Simulation summary

Calculations on Mg₄HfSnO₈ (F4̄3m) with DFT (r2SCAN) (remark: doubtful) yield a hole effective mass (harmonic mean over directions) of 1.112 m0.
With PBEsol+D3, we obtain for KTl₂InF₄ (Pm) a hole effective mass (harmonic mean over directions) of 1.676 m0.
Calculations on NaIn2GaBr4 (P2/m) with DFT (LDA) yield a hole effective mass (harmonic mean over directions) of 0.186 m0.
Calculations on FrTl₂NbS₄ (I4̄2m) with r2SCAN+D3(BJ)-ATM yield a hole effective mass (harmonic mean over directions) of 0.723 m0.
Calculations on ordered Ga₀.₅Al₀.₅P₀.₅Sb₀.₅ (Pmm2) with DFT (r2SCAN) yield a hole effective mass (harmonic mean over directions) of 0.197 m0, an isotropic shear modulus μ (Hill approximation) of 41.74 GPa, a modulus of elasticity (Hill average) of 104.1 GPa, a Poisson's ratio from the Hill-averaged bulk and shear moduli of 0.247 and a Vickers hardness (empirical model) of 6.303 GPa.
Calculations on Na3LiCl4 (Imm2) with OFR2 (remark: doubtful: the cell isn't fully relaxed) yield a hole effective mass (harmonic mean over directions) of 1.372 m0.
Calculations on Cs₂Cd₃Zr₂S₈ (P1̄) with DFT-PBEsol yield a hole effective mass (harmonic mean over directions) of 1.436 m0, an isotropic shear modulus μ (Hill approximation) of 7.90 GPa, a modulus of elasticity (Hill average) of 20.56 GPa, a Poisson's ratio from the Hill-averaged bulk and shear moduli of 0.301 and a polycrystalline P-wave velocity of 2.609 km s⁻¹.
Calculations on ScTlGeI₆ (P312) with DFT (r2SCAN) yield a hole effective mass (harmonic mean over directions) of 3.821 m0.
Calculations on Ga2SnTe (I-42d) with DFT (r2SCAN) (remark: doubtful: the gap is so narrow that the bands may be inverted) yield a hole effective mass (harmonic mean over directions) of 0.057 m0.
Calculations on KAgTe (P6̄m2) with vdW-DF3-opt2 (remark: doubtful: the gap is so narrow that the bands may be inverted) yield a hole effective mass (harmonic mean over directions) of 0.222 m0.
Experiment gives YNiBi (F-43m) at ambient pressure a hole mass of 0.4 m_e (powder, 300 K, density-of-states mass from Seebeck and Hall data). Calculations on half-Heusler YNiBi (F-43m) (at 2 GPa) with DFT (r2SCAN) yield a hole effective mass (harmonic mean over directions) of 0.179 m0.
Calculations on Ga5P4As (I-4m2) with r2SCAN+SOC yield a hole effective mass (harmonic mean over directions) of 0.213 m0.